Relaxed structures from a DFT study of Sr on Dy's site in Dy2O3 (Ia-3)

They can include metastable forms and reference structures, such as a clean host or a free molecule. Learned potentials proposed many of the starting structures, and made any amorphous part.

A periodic cell (Dy31O48Sr, charge -1), relaxed in r2SCAN:
80
Lattice="0 0 -10.5989 0 10.5989 0 10.5989 0 0" pbc="T T T"
Dy 7.947 7.605 -10.575
Dy 2.66 8.266 -10.583
O 3.781 1.367 -9.556
O 6.776 3.931 -9.556
O 1.497 6.636 -9.557
O 8.995 9.155 -9.423
O 9.42 1.602 -9.159
O 1.044 3.781 -9.235
O 6.336 6.781 -9.219
O 4.297 9.101 -9.223
O 6.635 1.044 -9.103
O 3.928 4.257 -9.107
O 9.22 6.301 -9.104
O 1.441 9.421 -8.998
Dy 5.285 2.642 -8.296
Dy 10.581 7.938 -8.268
Dy 2.303 5.285 -7.959
Dy 7.6 5.285 -7.952
Dy 8.264 0.018 -7.941
Dy 2.991 10.572 -7.95
Dy 10.571 2.651 -7.608
Dy 5.312 7.949 -7.604
O 1.365 1.045 -6.819
O 9.216 4.261 -6.785
O 3.931 6.336 -6.806
O 6.667 9.553 -6.78
O 4.256 1.494 -6.672
O 6.336 3.796 -6.669
O 1.044 6.777 -6.67
O 9.553 9.1 -6.639
O 9.101 1.378 -6.303
O 1.493 3.928 -6.344
O 6.802 6.667 -6.34
O 3.816 9.217 -6.34
Dy 5.298 0 -5.302
Dy 2.642 2.304 -5.315
Dy 7.949 2.998 -5.288
Dy 5.298 5.299 -5.302
Dy 10.597 5.299 -5.302
Dy 2.648 7.601 -5.316
Dy 7.955 8.294 -5.288
Dy -0.001 10.598 -5.302
O 6.78 1.381 -4.263
O 3.794 3.932 -4.264
O 9.103 6.669 -4.261
O 1.497 9.22 -4.3
O 1.044 1.498 -3.965
O 9.553 3.821 -3.934
O 4.26 6.803 -3.934
O 6.34 9.104 -3.932
O 3.93 1.044 -3.824
O 6.665 4.261 -3.798
O 1.38 6.338 -3.82
O 9.23 9.554 -3.785
Dy 5.284 2.649 -3
Dy 0.024 7.948 -2.996
Dy 7.605 0.025 -2.653
Dy 2.996 5.313 -2.652
Dy 2.332 10.581 -2.663
Dy 8.293 5.313 -2.646
Dy 0.017 2.66 -2.337
Dy 5.312 7.956 -2.308
O 9.154 1.178 -1.605
O 1.376 4.297 -1.5
O 6.668 6.341 -1.497
O 3.961 9.553 -1.501
O 6.3 1.498 -1.38
O 4.26 3.818 -1.384
O 9.553 6.816 -1.37
O 1.177 8.996 -1.446
O 1.601 1.442 -1.18
O 9.098 3.962 -1.048
O 3.82 6.668 -1.047
O 6.815 9.232 -1.047
Sr -0.001 0 -0.002
Dy 5.298 0 -0.003
Dy 7.937 2.333 -0.02
Dy 2.65 2.993 -0.029
Dy 5.298 5.3 -0.002
Dy 10.597 5.298 -0.002

A periodic cell (Dy31O48Sr, charge +1), relaxed in r2SCAN with forces of up to 0.10 eV/Å left:
80
Lattice="0 0 -10.5989 0 10.5989 0 10.5989 0 0" pbc="T T T"
Dy 2.704 3.034 -10.593
Dy 0.01 5.262 -10.574
Dy 5.347 5.291 -10.591
Dy 7.97 7.645 -10.565
Dy 7.868 2.382 -10.5
Dy 2.873 8.161 -10.373
Sr 0.202 0.224 -10.276
O 1.511 6.59 -9.56
O 3.776 1.359 -9.534
O 6.797 3.918 -9.515
O 9.065 9.21 -9.449
O 1.051 3.758 -9.213
O 6.361 6.787 -9.21
O 4.391 9.09 -9.19
O 6.595 1.032 -9.1
O 9.365 1.669 -9.115
O 3.964 4.273 -9.07
O 9.224 6.304 -9.112
O 1.542 9.344 -9.023
Dy 10.591 7.915 -8.277
Dy 5.272 2.646 -8.244
Dy 8.253 0.006 -7.931
Dy 2.313 5.274 -7.919
Dy 7.621 5.288 -7.92
Dy 3.029 10.574 -7.898
Dy 10.571 2.684 -7.557
Dy 5.332 7.911 -7.555
O 1.366 1.026 -6.859
O 3.925 6.329 -6.773
O 6.663 9.546 -6.775
O 4.266 1.479 -6.652
O 9.224 4.279 -6.745
O 1.049 6.781 -6.652
O 9.565 9.094 -6.686
O 6.35 3.779 -6.647
O 9.109 1.368 -6.297
O 1.5 3.931 -6.315
O 6.792 6.628 -6.337
O 3.817 9.208 -6.309
Dy 7.933 8.274 -5.353
Dy 2.67 2.326 -5.326
Dy 7.962 2.983 -5.275
Dy 0.019 5.305 -5.273
Dy 5.302 5.279 -5.284
Dy 2.639 7.6 -5.27
Dy 5.301 10.588 -5.288
Dy 10.586 10.59 -5.322
O 6.798 1.35 -4.243
O 3.816 3.909 -4.237
O 9.095 6.677 -4.231
O 1.478 9.202 -4.196
O 1.079 1.533 -4.01
O 9.117 9.521 -3.968
O 9.58 3.811 -3.916
O 4.258 6.779 -3.911
O 6.312 9.077 -3.919
O 3.94 1.042 -3.791
O 6.691 4.247 -3.78
O 1.361 6.363 -3.766
Dy 10.458 7.981 -3.061
Dy 5.326 2.646 -2.981
Dy 2.309 0.09 -2.707
Dy 7.582 10.509 -2.715
Dy 3.008 5.301 -2.648
Dy 8.309 5.27 -2.63
Dy 0.138 2.695 -2.362
Dy 5.284 7.918 -2.289
O 10.596 10.035 -1.908
O 9.649 0.606 -1.85
O 1.4 4.302 -1.489
O 6.7 6.343 -1.493
O 6.462 1.468 -1.386
O 4.319 3.8 -1.362
O 9.604 6.814 -1.356
O 3.715 9.464 -1.416
O 1.691 1.51 -1.17
O 9.139 3.79 -1.081
O 6.731 9.218 -1.056
O 3.854 6.622 -1.012
Dy 5.286 0.033 -0.008

A periodic cell (Dy31O48Sr, charge -1), relaxed in r2SCAN:
80
Lattice="0 0 -10.5989 0 10.5989 0 10.5989 0 0" pbc="T T T"
Dy 5.297 5.302 -10.597
Dy 5.298 10.582 -10.594
O 3.907 1.451 -9.681
O 6.8 3.923 -9.561
O 1.495 6.641 -9.567
O 9.059 9.216 -9.558
O 4.313 8.996 -9.307
O 9.559 1.49 -9.233
O 1.045 3.793 -9.226
O 6.362 6.773 -9.226
O 1.278 9.456 -9.204
O 6.684 1.036 -9.103
O 3.926 4.273 -9.105
O 9.226 6.323 -9.119
Dy 5.295 2.642 -8.302
Dy 10.58 7.934 -8.302
Sr 2.942 0.001 -7.951
Dy 8.291 0 -7.951
Dy 2.306 5.3 -7.951
Dy 7.599 5.3 -7.952
Dy 10.58 2.665 -7.6
Dy 5.296 7.958 -7.601
O 9.225 4.276 -6.785
O 3.926 6.325 -6.797
O 6.684 9.562 -6.801
O 1.278 1.144 -6.699
O 6.362 3.826 -6.678
O 1.045 6.806 -6.676
O 9.56 9.109 -6.669
O 4.314 1.604 -6.596
O 9.059 1.383 -6.344
O 1.495 3.958 -6.336
O 6.799 6.677 -6.341
O 3.906 9.148 -6.222
Dy 5.298 0.018 -5.307
Dy 10.578 0.03 -5.287
Dy 2.644 2.324 -5.293
Dy 7.94 3.004 -5.298
Dy 0.002 5.31 -5.3
Dy 5.297 5.296 -5.307
Dy 2.665 7.605 -5.294
Dy 7.944 8.301 -5.303
O 9.092 6.674 -4.259
O 1.484 9.234 -4.274
O 6.807 1.388 -4.24
O 3.805 3.938 -4.247
O 1.038 1.497 -3.89
O 9.557 3.808 -3.925
O 4.26 6.783 -3.923
O 6.35 9.105 -3.928
O 3.924 1.052 -3.786
O 6.67 4.262 -3.801
O 1.366 6.344 -3.795
O 9.215 9.552 -3.796
Dy 5.3 2.648 -2.989
Dy 10.596 7.954 -3.006
Dy 2.301 0 -2.652
Dy 7.598 0.001 -2.653
Dy 2.993 5.3 -2.652
Dy 8.293 5.299 -2.651
Dy 10.595 2.645 -2.298
Dy 5.299 7.95 -2.315
O 9.214 1.048 -1.509
O 1.368 4.254 -1.509
O 6.67 6.337 -1.503
O 3.924 9.546 -1.518
O 6.351 1.493 -1.377
O 4.26 3.815 -1.382
O 9.557 6.792 -1.379
O 1.038 9.102 -1.413
O 3.805 6.66 -1.057
O 6.808 9.211 -1.067
O 1.483 1.366 -1.029
O 9.093 3.925 -1.044
Dy 7.943 2.298 -0.002
Dy 2.665 2.994 -0.009
Dy 0.003 5.289 -0.004
Dy 7.94 7.596 -0.007
Dy 2.644 8.275 -0.012
Dy 10.58 10.57 -0.017

A periodic cell (Dy31O48Sr, charge +1), relaxed in r2SCAN with forces of up to 0.23 eV/Å left:
80
Lattice="0 0 -10.5989 0 10.5989 0 10.5989 0 0" pbc="T T T"
Dy 5.329 5.299 -10.593
O 3.931 1.46 -9.701
O 6.797 3.933 -9.556
O 9.115 9.214 -9.569
O 1.488 6.802 -9.504
O 9.489 1.554 -9.269
O 4.274 8.98 -9.32
O 1.04 3.839 -9.245
O 6.37 6.782 -9.221
O 6.679 1.031 -9.096
O 3.924 4.289 -9.114
O 9.237 6.333 -9.088
O 0.886 10.12 -8.522
Dy 5.309 2.665 -8.305
Dy 10.515 7.901 -8.21
Sr 3.162 0.001 -7.95
Dy 8.309 0 -7.948
Dy 2.308 5.299 -7.948
Dy 7.601 5.299 -7.948
Dy 10.514 2.698 -7.686
Dy 5.308 7.934 -7.591
O 0.887 0.479 -7.373
O 9.238 4.267 -6.809
O 3.924 6.31 -6.783
O 6.679 9.567 -6.802
O 6.369 3.818 -6.676
O 1.04 6.759 -6.652
O 4.276 1.62 -6.577
O 9.489 9.045 -6.627
O 1.488 3.795 -6.393
O 9.115 1.385 -6.328
O 6.796 6.667 -6.341
O 3.932 9.139 -6.195
Dy 5.333 0.007 -5.281
Dy 7.951 2.991 -5.298
Dy 0.011 5.277 -5.28
Dy 5.329 5.3 -5.304
Dy 2.681 7.593 -5.278
Dy 7.925 8.258 -5.282
Dy 10.525 10.529 -5.254
Dy 2.768 2.407 -5.196
O 6.832 1.382 -4.231
O 3.831 3.944 -4.227
O 9.135 6.661 -4.249
O 1.486 9.218 -4.227
O 1.065 1.49 -4.034
O 9.561 3.799 -3.932
O 4.278 6.775 -3.921
O 6.37 9.12 -3.92
O 6.689 4.261 -3.797
O 1.382 6.329 -3.783
O 9.24 9.532 -3.786
O 3.953 1.073 -3.747
Dy 5.352 2.653 -2.956
Dy 0.016 7.928 -2.964
Dy 2.327 0 -2.649
Dy 7.622 0 -2.649
Dy 3.012 5.299 -2.65
Dy 8.303 5.299 -2.649
Dy 0.017 2.672 -2.333
Dy 5.353 7.946 -2.343
O 3.953 9.525 -1.552
O 9.24 1.067 -1.512
O 1.382 4.27 -1.514
O 6.689 6.337 -1.501
O 6.37 1.479 -1.378
O 4.278 3.824 -1.377
O 9.562 6.799 -1.366
O 1.066 9.108 -1.264
O 1.485 1.381 -1.07
O 3.831 6.654 -1.072
O 6.832 9.217 -1.067
O 9.134 3.938 -1.049
Dy 2.767 8.191 -0.102
Dy 10.524 0.07 -0.044
Dy 7.925 2.341 -0.016
Dy 2.681 3.006 -0.021
Dy 0.01 5.321 -0.017
Dy 7.952 7.608 -0.001
Dy 5.333 10.592 -0.018

A periodic cell (Dy31O48Sr, charge +3), relaxed in r2SCAN with forces of up to 0.16 eV/Å left:
80
Lattice="0 0 -10.5989 0 10.5989 0 10.5989 0 0" pbc="T T T"
O 3.926 1.455 -9.7
O 6.795 3.936 -9.553
O 9.135 9.219 -9.565
O 1.484 6.813 -9.493
O 9.482 1.553 -9.274
O 1.043 3.848 -9.25
O 4.266 8.995 -9.307
O 6.365 6.793 -9.222
O 6.677 1.036 -9.096
O 3.926 4.286 -9.115
O 9.226 6.329 -9.091
O 0.842 10.128 -8.495
Dy 5.313 2.672 -8.305
Dy 10.502 7.873 -8.193
Sr 3.152 0 -7.949
Dy 8.309 0.003 -7.946
Dy 2.309 5.299 -7.947
Dy 7.599 5.299 -7.949
Dy 10.499 2.729 -7.701
Dy 5.315 7.931 -7.592
O 0.852 0.474 -7.396
O 9.226 4.275 -6.811
O 3.925 6.315 -6.782
O 6.679 9.562 -6.802
O 6.359 3.807 -6.673
O 4.271 1.604 -6.589
O 1.042 6.751 -6.646
O 9.482 9.048 -6.623
O 1.484 3.788 -6.404
O 9.146 1.387 -6.335
O 6.799 6.66 -6.342
O 3.924 9.141 -6.202
Dy 5.338 0.005 -5.272
Dy 7.952 2.99 -5.292
Dy 0.013 5.27 -5.278
Dy 5.329 5.299 -5.296
Dy 2.676 7.589 -5.274
Dy 7.931 8.243 -5.274
Dy 2.764 2.413 -5.195
Dy 10.517 10.519 -5.231
O 6.84 1.381 -4.239
O 3.834 3.941 -4.223
O 9.142 6.655 -4.245
O 1.492 9.218 -4.232
O 1.07 1.486 -4.029
O 9.562 3.798 -3.933
O 4.279 6.775 -3.922
O 6.377 9.121 -3.918
O 3.956 1.07 -3.756
O 6.694 4.253 -3.804
O 1.386 6.325 -3.783
O 9.246 9.521 -3.775
Dy 5.35 2.649 -2.952
Dy 0.017 7.923 -2.956
Dy 7.628 0.002 -2.65
Dy 2.338 0 -2.65
Dy 3.017 5.297 -2.649
Dy 8.303 5.3 -2.648
Dy 0.018 2.674 -2.343
Dy 5.351 7.946 -2.347
O 9.247 1.075 -1.525
O 1.388 4.268 -1.511
O 6.695 6.351 -1.497
O 3.958 9.526 -1.541
O 6.376 1.477 -1.381
O 4.283 3.823 -1.375
O 9.563 6.798 -1.366
O 1.071 9.112 -1.265
O 1.492 1.383 -1.065
O 9.14 3.941 -1.053
O 3.835 6.655 -1.076
O 6.84 9.22 -1.064
Dy 10.513 0.078 -0.067
Dy 2.765 8.184 -0.106
Dy 7.927 2.355 -0.023
Dy 2.678 3.012 -0.023
Dy 0.01 5.327 -0.02
Dy 5.332 5.298 -0.003
Dy 7.957 7.608 -0.005
Dy 5.344 10.592 -0.024

A periodic cell (Dy31O48Sr, atomic moments summing to 0.8 μB), relaxed in r2SCAN:
80
Lattice="0 0 -10.5989 0 10.5989 0 10.5989 0 0" pbc="T T T"
O 3.899 1.449 -9.682
O 6.793 3.924 -9.564
O 1.488 6.643 -9.571
O 9.061 9.215 -9.568
O 4.299 8.995 -9.307
O 9.556 1.488 -9.239
O 1.04 3.793 -9.231
O 6.354 6.777 -9.231
O 1.274 9.462 -9.206
O 6.681 1.036 -9.111
O 3.92 4.27 -9.11
O 9.217 6.324 -9.122
Dy 5.297 2.644 -8.318
Dy 10.572 7.928 -8.303
Sr 2.934 0.001 -7.958
Dy 8.285 0 -7.958
Dy 2.3 5.297 -7.957
Dy 7.598 5.296 -7.957
Dy 10.574 2.666 -7.608
Dy 5.295 7.95 -7.602
O 9.215 4.271 -6.792
O 3.921 6.325 -6.802
O 6.68 9.557 -6.803
O 1.277 1.138 -6.705
O 6.349 3.816 -6.683
O 1.042 6.803 -6.683
O 9.556 9.106 -6.677
O 4.307 1.604 -6.604
O 9.059 1.38 -6.352
O 1.487 3.954 -6.342
O 6.795 6.669 -6.348
O 3.901 9.148 -6.23
Dy 5.298 0.009 -5.306
Dy 10.572 0.024 -5.29
Dy 2.633 2.329 -5.289
Dy 7.936 2.996 -5.299
Dy 5.29 5.294 -5.305
Dy 10.593 5.306 -5.305
Dy 2.657 7.602 -5.297
Dy 7.943 8.293 -5.308
O 3.799 3.936 -4.252
O 9.088 6.67 -4.262
O 1.48 9.231 -4.275
O 6.802 1.382 -4.243
O 1.036 1.494 -3.898
O 9.551 3.803 -3.933
O 4.255 6.78 -3.929
O 6.35 9.103 -3.932
O 3.921 1.05 -3.794
O 6.666 4.257 -3.806
O 1.361 6.343 -3.803
O 9.213 9.549 -3.803
Dy 5.295 2.647 -2.989
Dy 10.588 7.947 -3.009
Dy 2.301 0 -2.657
Dy 2.985 5.296 -2.657
Dy 8.286 5.296 -2.657
Dy 7.6 10.597 -2.657
Dy 10.591 2.65 -2.307
Dy 5.297 7.947 -2.325
O 9.214 1.046 -1.513
O 1.362 4.252 -1.513
O 6.666 6.338 -1.507
O 3.923 9.544 -1.522
O 6.35 1.489 -1.381
O 4.254 3.815 -1.385
O 9.552 6.79 -1.383
O 1.037 9.1 -1.416
O 9.089 3.925 -1.052
O 3.8 6.661 -1.065
O 6.805 9.211 -1.069
O 1.481 1.364 -1.036
Dy 7.942 2.304 -0.008
Dy 2.656 2.996 -0.017
Dy 5.29 5.3 -0.007
Dy 10.595 5.284 -0.011
Dy 7.936 7.594 -0.015
Dy 2.638 8.265 -0.026
Dy 5.299 10.587 -0.006
Dy 10.572 10.578 -0.026

A periodic cell (Dy31O48Sr, charge +2, atomic moments summing to 0.8 μB), relaxed in r2SCAN with forces of up to 0.41 eV/Å left:
80
Lattice="0 0 -10.5989 0 10.5989 0 10.5989 0 0" pbc="T T T"
O 3.923 1.456 -9.703
O 6.795 3.936 -9.555
O 9.134 9.218 -9.563
O 1.485 6.809 -9.499
O 9.485 1.552 -9.272
O 4.27 8.988 -9.311
O 1.041 3.846 -9.249
O 6.364 6.792 -9.221
O 6.677 1.034 -9.095
O 3.924 4.286 -9.114
O 9.228 6.329 -9.09
O 0.88 10.119 -8.512
Dy 5.31 2.67 -8.311
Dy 10.504 7.877 -8.199
Sr 3.163 0 -7.948
Dy 8.308 0 -7.946
Dy 2.308 5.299 -7.948
Dy 7.595 5.301 -7.949
Dy 10.504 2.723 -7.697
Dy 5.312 7.932 -7.586
O 0.882 0.479 -7.383
O 9.228 4.273 -6.811
O 3.923 6.314 -6.783
O 6.68 9.564 -6.801
O 6.36 3.808 -6.676
O 4.274 1.611 -6.586
O 1.041 6.753 -6.648
O 9.488 9.048 -6.624
O 1.485 3.791 -6.397
O 9.14 1.385 -6.334
O 6.797 6.662 -6.341
O 3.922 9.141 -6.199
Dy 5.335 0.002 -5.274
Dy 7.951 2.991 -5.293
Dy 0.013 5.275 -5.277
Dy 5.327 5.3 -5.299
Dy 2.677 7.59 -5.273
Dy 7.929 8.249 -5.278
Dy 2.765 2.406 -5.195
Dy 10.521 10.52 -5.233
O 6.837 1.38 -4.239
O 3.83 3.941 -4.225
O 9.137 6.657 -4.245
O 1.491 9.217 -4.229
O 1.068 1.489 -4.03
O 9.561 3.798 -3.935
O 4.28 6.773 -3.92
O 6.374 9.118 -3.918
O 3.957 1.07 -3.753
O 6.69 4.256 -3.804
O 1.383 6.325 -3.784
O 9.243 9.525 -3.777
Dy 5.35 2.651 -2.954
Dy 0.021 7.921 -2.959
Dy 2.334 0 -2.649
Dy 7.622 0 -2.65
Dy 3.013 5.3 -2.649
Dy 8.301 5.299 -2.648
Dy 0.02 2.676 -2.338
Dy 5.352 7.945 -2.345
O 9.243 1.072 -1.522
O 1.384 4.271 -1.512
O 6.69 6.344 -1.497
O 3.958 9.527 -1.545
O 6.374 1.479 -1.381
O 4.282 3.825 -1.377
O 9.561 6.799 -1.364
O 1.069 9.112 -1.265
O 1.49 1.384 -1.068
O 9.136 3.939 -1.052
O 3.831 6.657 -1.072
O 6.837 9.22 -1.061
Dy 10.517 0.078 -0.063
Dy 2.764 8.191 -0.105
Dy 7.925 2.349 -0.021
Dy 2.677 3.011 -0.024
Dy 0.012 5.325 -0.021
Dy 5.328 5.299 0
Dy 7.954 7.608 -0.005
Dy 5.339 10.593 -0.024

A periodic cell (Dy31O48Sr, charge +1), relaxed in r2SCAN with forces of up to 0.40 eV/Å left:
80
Lattice="0 0 -10.5989 0 10.5989 0 10.5989 0 0" pbc="T T T"
Dy 0.018 5.286 -10.586
Dy 7.926 7.637 -10.574
Dy 2.993 8.034 -10.48
O 3.786 1.372 -9.578
O 6.778 3.932 -9.554
O 1.365 9.39 -9.584
O 1.55 6.612 -9.501
O 8.982 9.206 -9.416
O 1.045 3.766 -9.225
O 6.297 6.785 -9.233
O 4.322 9.122 -9.151
O 6.609 1.039 -9.122
O 9.314 1.706 -9.118
O 3.938 4.271 -9.124
O 9.223 6.338 -9.088
Dy 5.292 2.659 -8.311
Dy 10.542 7.911 -8.342
Dy 3.055 0.044 -7.959
Dy 7.598 5.282 -7.95
Dy 8.242 0.045 -7.92
Dy 2.322 5.263 -7.927
Dy 10.554 2.661 -7.596
Dy 5.33 7.931 -7.559
O 1.345 0.944 -6.897
O 9.21 4.269 -6.789
O 3.923 6.352 -6.784
O 6.67 9.556 -6.771
O 4.224 1.454 -6.723
O 6.334 3.787 -6.679
O 1.041 6.824 -6.681
O 9.597 9.097 -6.663
O 9.132 1.359 -6.257
O 1.477 3.906 -6.332
O 6.825 6.661 -6.333
O 3.765 9.237 -6.338
Dy 2.639 2.301 -5.333
Dy 7.952 2.998 -5.291
Dy 0.001 5.307 -5.335
Dy 5.304 5.291 -5.313
Dy 2.637 7.617 -5.28
Dy 7.968 8.305 -5.318
Dy 0.008 10.581 -5.272
Dy 5.302 10.585 -5.307
O 6.759 1.379 -4.295
O 3.802 3.9 -4.306
O 9.14 6.707 -4.236
O 1.075 1.501 -3.986
O 9.554 3.855 -3.956
O 4.252 6.784 -3.959
O 6.343 9.1 -3.967
O 1.503 9.201 -4.025
O 3.924 1.036 -3.818
O 6.675 4.269 -3.797
O 1.358 6.332 -3.815
O 9.233 9.53 -3.774
Dy 5.298 2.657 -3.025
Dy 10.533 7.865 -3.018
Dy 7.585 0.035 -2.688
Dy 2.997 5.261 -2.7
Dy 2.418 0.071 -2.624
Dy 8.294 5.304 -2.643
Dy 0.022 2.711 -2.385
Dy 5.349 7.924 -2.367
O 9.105 1.263 -1.702
O 1.376 4.317 -1.495
O 6.705 6.352 -1.502
O 3.922 9.442 -1.476
O 6.269 1.487 -1.398
O 4.258 3.783 -1.409
O 9.582 6.847 -1.343
O 1.567 1.464 -1.189
O 3.898 6.569 -1.137
O 6.808 9.238 -1.076
O 9.103 3.991 -1.043
O 1.165 9.021 -0.499
Dy 7.878 2.38 -0.051
Dy 5.313 0.008 -0.02
Sr 10.397 0.265 -0.013
Dy 2.651 3.005 -0.031
Dy 5.347 5.239 -0.047

A periodic cell (Dy31O48Sr, charge +1), relaxed in r2SCAN with forces of up to 0.10 eV/Å left:
80
Lattice="0 0 -10.5989 0 10.5989 0 10.5989 0 0" pbc="T T T"
Sr 10.565 0.025 -10.581
Dy 0.067 5.238 -10.526
Dy 7.895 7.68 -10.501
Dy 2.709 8.173 -10.486
O 3.771 1.362 -9.563
O 6.792 3.933 -9.564
O 1.536 6.591 -9.493
O 8.982 9.184 -9.397
O 9.41 1.609 -9.187
O 1.07 3.763 -9.243
O 9.211 6.31 -9.154
O 6.332 6.801 -9.224
O 4.296 9.075 -9.226
O 6.626 1.036 -9.143
O 3.948 4.259 -9.134
O 1.449 9.412 -9.039
Dy 5.29 2.642 -8.313
Dy 10.584 7.937 -8.273
Dy 7.609 5.284 -7.964
Dy 2.983 10.577 -7.958
Dy 8.247 0.033 -7.948
Dy 2.344 5.266 -7.936
Dy 10.572 2.64 -7.634
Dy 5.315 7.951 -7.597
O 1.363 1.043 -6.84
O 9.222 4.253 -6.819
O 3.937 6.346 -6.798
O 6.668 9.554 -6.785
O 4.259 1.499 -6.695
O 6.335 3.794 -6.69
O 1.045 6.783 -6.66
O 9.567 9.093 -6.63
O 1.48 3.924 -6.36
O 9.111 1.373 -6.325
O 6.812 6.665 -6.343
O 3.807 9.226 -6.34
Dy 2.653 2.338 -5.37
Dy 5.312 0.007 -5.336
Dy 10.589 0.033 -5.334
Dy 7.942 2.967 -5.341
Dy 0.006 5.266 -5.344
Dy 5.293 5.297 -5.33
Dy 2.678 7.598 -5.324
Dy 7.923 8.307 -5.306
O 6.781 1.381 -4.279
O 3.798 3.936 -4.281
O 9.08 6.656 -4.201
O 1.518 9.241 -4.199
O 1.069 1.538 -3.998
O 9.529 3.794 -3.972
O 3.946 1.074 -3.851
O 1.385 6.317 -3.866
O 4.271 6.793 -3.935
O 6.32 9.119 -3.932
O 6.658 4.241 -3.825
O 9.219 9.574 -3.826
Dy 0.007 7.938 -3.22
Dy 5.29 2.656 -3.016
Dy 2.419 0.115 -2.769
Dy 7.594 0.039 -2.666
Dy 8.202 5.216 -2.749
Dy 3.001 5.303 -2.665
Dy 0.018 2.675 -2.362
Dy 5.298 7.958 -2.309
O 9.154 1.211 -1.617
O 1.383 4.284 -1.496
O 6.79 6.399 -1.501
O 3.77 9.49 -1.483
O 6.283 1.496 -1.398
O 4.274 3.815 -1.402
O 1.6 1.393 -1.205
O 9.099 4.07 -1.078
O 10.074 7.315 -1.097
O 0.587 8.344 -1.105
O 3.859 6.646 -1.044
O 6.755 9.251 -1.047
Dy 5.263 0.019 -0.012
Dy 7.924 2.348 -0.038
Dy 2.676 2.976 -0.045
Dy 5.328 5.279 -0.014
